Simulation summary

Crystal & Symmetry & Case & measured & Theory & Remark & Result \\
\hline
Tl9Te7 & I4/m & - & - & r²SCAN+rVV10 & - & density 8.72 g/cc; energy above the lowest-energy combination of other phases 33 meV atom⁻¹; cohesion energy 2.69 eV/atom; N(E_F) 0.18 per eV per atom \\
Ba2PbI6 & Immm & - & - & r²SCAN+rVV10 & - & lowest optical phonon frequency -23 cm-1; highest phonon frequency 118 cm-1 \\
ZnBe2Cl6 & Ccce & - & - & HSE06 hybrid DFT & - & calculated E_gap 6.25 eV \\
TlLu(SO4)2 & R-3 & gap: HSE06, wavelength: 589, thickness: 500 & - & PBE with spin-orbit coupling, by independent particles and with the shift to HSE06's gap, at 589 nm & - & SOC-included sub-direct-gap refractive index at 589 nm 1.79; optical birefringence at λ = 589 nm (spin-orbit interaction included, provided ħω is below the direct bandgap) 0.001 \\
K2NiF4-type Ba2ZrS4 & - & - & - & HSE06 hybrid DFT & - & calculated E_gap 1.37 eV \\
Li3IrPd2 & P-3m1 & - & - & DFT (PBEsol) & - & intrinsic (phonon-limited) resistivity along the easy transport direction at room temperature 3.76 μΩ cm; resistivity anisotropy ρ_max/ρ_min 39.98; electron-phonon resistivity at 77 K in the Ziman approximation 0.94 μΩ cm; phonon-limited temperature coefficient of resistivity α (300 K) 0.36 % per K; Drude transport lifetime τ_tr at room temperature 22.2 fs; plasma frequency (PBEsol) 6.29 eV \\
Ta2CAs & P63/mmc & - & - & r2SCAN meta-GGA & - & cell volume per atom 14.2 Å^3/atom \\
InAlSe3 & R3m & - & - & G0W0@r²SCAN & - & lowest direct E_g^QP (G0W0 from r2SCAN) 2.22 eV; offset of the smallest direct gap above the band gap in G0W0 starting from r2SCAN 0.02 eV \\
B1 ThAs & - & - & - & r²SCAN+rVV10 & - & density 9.48 g/cc; energy above the lowest-energy combination of other phases -220 meV atom⁻¹; cohesion energy 6.31 eV/atom; N(E_F) 0.64 per eV per atom \\
BaNiZnP4 & I-4m2 & - & - & r2SCAN meta-GGA & - & cell volume per atom 19.0 Å^3/atom \\
TaGe2 & I4/mmm & - & - & r²SCAN+rVV10 & - & heat of formation -0.19 eV/atom \\
smithsonite (ZnCO3) & R-3c & - & highest zone-centre phonon 1408 cm⁻¹ (powder, Raman) & HSE06 hybrid DFT & without LO-TO splitting & highest Γ-point phonon frequency 1459 cm-1 \\